Computed values

LiYPdSn in F-43m was studied in HSE12s, where its calculated lowest direct bandgap equals 0.947 eV. Al2BP3 in I-4m2 was studied in DD-RSH-CAM, where its calculated lowest direct bandgap equals 1.901 eV. Within PBEsol, Ba2ZrTiN4 in I-4 is found to have a calculated lowest direct bandgap of 2.138 eV. Within r2SCAN50+SOC, Li3AgCl4 in R3m is found to have a calculated lowest direct bandgap of 7.182 eV. MgZnSSe in Pmm2 was studied in PBEsol, where its calculated lowest direct bandgap equals 1.964 eV. BaSr2ZrSn2O9 in P3m1 was studied in HSE06, where its calculated lowest direct bandgap equals 5.078 eV. In experiments on GaAl2N3 (alloy, P63mc), the band gap is 4.87 eV (film, optical transmittance and reflectance). GaAl2N3 in I-4m2 (-3% uniaxial strain along [001]) was studied in PBE0, where its calculated lowest direct bandgap equals 5.338 eV. ScInAl2N4 in P-4m2 (+2.4% biaxial strain in the (001) plane) was studied in HSE06, where its calculated lowest direct bandgap equals 3.251 eV, its total energy per atom referenced to zero strain equals 8.144 meV atom⁻¹ and its half-trace of the in-plane stress tensor (compression negative) equals 4.231 GPa. Within HSE06, BaSrAg2P2 in P-3m1 is found to have a calculated lowest direct bandgap of 1.027 eV. In experiments on unstrained MoSe2 (P63/mmc), the smallest direct gap is 1.55 eV (single crystal, 300 K, A exciton transition energy, exciton binding not added, piezoreflectance). 3R-MoSe2 in R3m (+1% uniaxial strain along [1-100]) was studied in GFN1-xTB (tight binding), where its calculated lowest direct bandgap equals 1.166 eV. KBSiS4 in I-4 was studied in rSCAN, where its calculated lowest direct bandgap equals 3.992 eV. RbKScF5 in Pmmm was studied in HISS+SOC, where its calculated lowest direct bandgap equals 9.551 eV. Experimentally, AgAlTe2 (chalcopyrite, I-42d) at ambient pressure has a band gap of 2.27 eV (direct). silver aluminum telluride in I-42d (P = 2 GPa) was studied in HSE06, where its calculated lowest direct bandgap equals 2.237 eV. Rb2AgTlI4 in P2/m was studied in r²SCAN, where its calculated lowest direct bandgap equals 3.228 eV. Zn2GeSiN4 in I-42m (uniaxial ε_[001] = -3%, ε⊥ = 0) was studied in HSE06, where its calculated lowest direct bandgap equals 3.499 eV. Within r2SCANh+SOC, CdZn4Se4Te in R3m (P = 1 GPa) is found to have a calculated lowest direct bandgap of 0.496 eV. GeBi2SeTe3 in R3m ((11-20) in-plane biaxial strain of +3.6%, no out-of-plane cell relaxation) was studied in HISS, where its calculated lowest direct bandgap equals 0.364 eV. ZrHf2SSe5 in P3m1 (at 1 GPa) was studied in HSE06, where its calculated lowest direct bandgap equals 1.719 eV. Within HISS, ordered Sb2Se0.5Te2.5 in R-3m is found to have a calculated lowest direct bandgap of 0.469 eV. Within PBE0, CdZn2S3 in I-4m2 is found to have a calculated lowest direct bandgap of 3.436 eV. Within HSE06+D3, ZrSe2Br2 in C2/m (-1.2% biaxial strain in the (001) plane) is found to have a calculated lowest direct bandgap of 2.103 eV, a total energy per atom referenced to zero strain of 2.308 meV atom⁻¹ and a half-trace of the in-plane stress tensor (compression negative) of -1.069 GPa. Within AM05, Ba2H2O2ClBr in P3m1 is found to have a calculated lowest direct bandgap of 4.670 eV. Mg2ZnCdPt2O8 in Imm2 (uniaxial strain ε = +1% along [010]) was studied in HSE06, where its calculated lowest direct bandgap equals 2.719 eV. As measured, BP (F-43m) has a smallest direct gap of 4.25 eV (film, photo- and electroreflectance). zinc-blende boron phosphide in F-43m (under biaxial strain of -3.6% in the (111) plane) was studied in GW (G0W0 from PBE), where its calculated lowest direct bandgap equals 3.601 eV. When In0.25Ga0.75As (alloy, F-43m) is measured, the band gap is 1.18 eV (film, strained on GaAs, optical measurement). ordered In0.25Ga0.75As in Pmm2 was studied in TASK, where its calculated lowest direct bandgap equals 1.107 eV. sodium selenoantimonate in I-42m was studied in HSE06, where its calculated lowest direct bandgap equals 2.684 eV. SrMgAsO4F in C2/c (lattice fixed to that of CaMgAsO4F) was studied in PBEsol+D3, where its calculated lowest direct bandgap equals 4.478 eV. Within HSE06, ordered ZnS0.5Te0.5 in R3m (under biaxial strain of +1% in the (10-10) plane) is found to have a calculated lowest direct bandgap of 1.161 eV. Sr2NiO3 in Immm was studied in HSE06, where its calculated lowest direct bandgap equals 2.814 eV and its maximum atom-resolved spin moment equals 0.000 μB. Within HSE12, Sr2PbSnO6 in P21/c (at 8 GPa) is found to have a calculated lowest direct bandgap of 3.168 eV. Experiment gives Zn2GeO4 (willemite, R-3) a band gap of 4.6 eV. Zn2GeO4 in I-42m was studied in HSE06, where its calculated lowest direct bandgap equals 4.020 eV. SnSi4C5 in I-4m2 was studied in r²SCAN, where its calculated lowest direct bandgap equals 1.565 eV.